crystal	space group	experiment	method	volume per atom [Å3/atom]
CaPdF6	R-3m	CaPdF6 (R-3): volume 14.18 Å³/atom (diffraction)	r2SCAN+rVV10	12
Mn3SrO4	No. 47	-	r2SCAN+U	13
Ba2GeSe4	No. 11	volume 30.72 Å³/atom (diffraction)	r2SCAN meta-GGA	32
YCo4B4	P42/nmc	-	r2SCAN meta-GGA	10
hexagonal bismuth phosphate	No. 152	volume 15.08 Å³/atom (diffraction)	GGA-PBE	16
CoFe7LaBa	No. 164	-	r2SCAN meta-GGA	19
alpha-ruthenium tetraphosphide	No. 14	RuP4 (P-1): volume 15.44 Å³/atom (diffraction)	r2SCAN meta-GGA	16
RbWF6 (rubidium hexafluorotungstate(V))	No. 166	-	GGA-PBE	19
MnTlO3	No. 148	-	r2SCAN+U	12
Fe2Sr3Si3O12	No. 230	-	r2SCAN meta-GGA	12
ZrScTlS4	No. 12	-	r2SCAN+rVV10	24
HfRbCs2F7	No. 127	-	r2SCAN meta-GGA	21
Al2NaOF5	No. 123	-	r2SCAN meta-GGA	11
Cr2TiO8	C2/m	-	r2SCAN+U	14
C4H2S4	No. 1	-	HSE06+D3	15
Rb2LuCl5	Fddd	-	GGA-PBE	41